Computed values

When Ca2SF2 (P-3m1) (applied [0001]–[1-100] shear of +1.5%) is calculated with hybrid DFT (HSE06), the calculated lowest direct band-gap energy E_dir is 4.773 eV, the strain-induced change in total energy is 0.601 meV atom⁻¹ and the τ_shear is 0.734 GPa.
When trirutile-type MgTa2O6 (+0.8% strain applied along the [110] axis) is calculated with hybrid DFT (HSE06), the calculated lowest direct band-gap energy E_dir is 4.463 eV, the strain-induced change in total energy is 0.835 meV atom⁻¹ and the uniaxial stress (+ tensile, − compressive) is 2.920 GPa. When unstrained MgTa2O6 (P42/mnm) is measured, the band gap is 4.28 eV (absorption edge in optical transmission).
We ran DD-RSH-CAM on scheelite-type ScVO4 (+1% (110) biaxial strain) and found that its calculated lowest direct band-gap energy E_dir is 5.012 eV. In experiments on unstrained ScVO4 (I41/amd), the optical gap is 3.49 eV (77 K, lowest band of the luminescence excitation spectrum).
We ran BEEF-vdW on LaGeNO2 (Imma) and found that its calculated lowest direct band-gap energy E_dir is 0.990 eV.
When YAlO2S (P4mm) is calculated with DSH, the calculated lowest direct band-gap energy E_dir is 5.435 eV.
When Ag3CuCl4 (I-42m) is calculated with PBEsol+U, the calculated lowest direct band-gap energy E_dir is 1.065 eV.
We ran hybrid DFT (HSE06) on ordered AlP0.2As0.6Sb0.2 (Imm2) and found that its calculated lowest direct band-gap energy E_dir is 1.813 eV.
When ordered In0.75Al0.25As0.25Sb0.75 (Pm) is calculated with r2SCAN+D3(BJ)-ATM (remark: doubtful: the gap is so narrow that the bands may be crossed or inverted), the calculated lowest direct band-gap energy E_dir is 0.072 eV.
When ordered Ge0.25Si0.75 (Pmmn) is calculated with DFT (r2SCAN), the calculated lowest direct band-gap energy E_dir is 0.900 eV.
When CdN6 (C2) is calculated with HISS+SOC, the calculated lowest direct band-gap energy E_dir is 4.781 eV.
We ran TPSS on RbIn2TlSe4 (P-6m2) (-2% (10-10) biaxial strain) and found that its calculated lowest direct band-gap energy E_dir is 1.118 eV.
When YCuSnSe2S (Cc) is calculated with hybrid DFT (HSE06), the calculated lowest direct band-gap energy E_dir is 2.276 eV.